Calculated properties

At the HSE06@PBE level, the (110) SnGeO₄ surface [I4₁md] (6.9 Å film) shows a calculated smallest direct gap of 3.422 eV.
According to HSE06@PBE, a two-dimensional crystal of hafnium dioxide (HfO₂) [P3̄m1] (2 layers) has a calculated smallest direct gap of 6.773 eV. Experimentally, bulk HfO2 (phase not stated) has a smallest direct gap of 5.9 eV.
At the PBEsol level, the (112̄0) ferroelectric lithium metatantalate surface [R3c] (7.7 Å film) shows a calculated smallest direct gap of 3.059 eV. When bulk LiTaO3 (R3c) is measured, the smallest direct gap is 4.9 eV (298 K).
At the HSE06@PBE level, the (100) surface of Ga2SeS [Pmn21] (3.7 Å film) shows a calculated smallest direct gap of 2.232 eV.
At the PBE level, the (001) diamond-cubic germanium surface (8.6 Å film, hydrogen-capped) shows a calculated smallest direct gap of 1.080 eV.
At the HSE06@PBE level, the (112̄0) Al₂PSb surface [P3m1] (6.1 Å film) shows a calculated smallest direct gap of 1.540 eV.
According to r2SCAN, the (010) Al₅PAs₃Sb surface [Imm2] (6.1 Å film) (remark: doubtful: the gap is so narrow that the bands may be crossed or inverted) has a calculated smallest direct gap of 0.533 eV.
At the HSE06 level, a sheet of Sb2Te3 [R-3m] (1 layer) shows a calculated smallest direct gap of 1.241 eV.
According to HSE06@PBE, a two-dimensional crystal of Ge₂SeTe [Pmc2₁] (1 layer) has a calculated smallest direct gap of 1.225 eV.
At the PBEsol level, the (101) facet of cadmium indium selenide (CdIn₂Se₄) [I4̄2m] (5.2 Å film) shows a calculated smallest direct gap of 1.561 eV. In experiments on bulk CdIn2Se4 (P-42m), the smallest direct gap is 1.72 eV (photocurrent spectral response in a photoelectrochemical cell).
At the HSEsol level, alpha-GeTe [R3m] shows a calculated smallest direct gap of 0.754 eV.
At the PBE level, BVS₄ [I4̄] shows a calculated smallest direct gap of 0.561 eV.
According to r2SCAN, the (010) Al₂GaP₂As surface [Imm2] (5.9 Å film) has a calculated smallest direct gap of 0.864 eV.
According to HSE06@PBE, Zn₃MgS₂Se₂ [P3m1] has a calculated smallest direct gap of 2.623 eV.
According to HSE06@PBE, the (100) ZnMgF₄ surface [P4̄2₁m] (9.5 Å film) has a calculated smallest direct gap of 6.913 eV.
At the PBE+D3(BJ) level, the (100) SnSiGe₂ surface [Pmn2₁] (10.3 Å film, hydrogen-capped) shows a calculated smallest direct gap of 0.969 eV.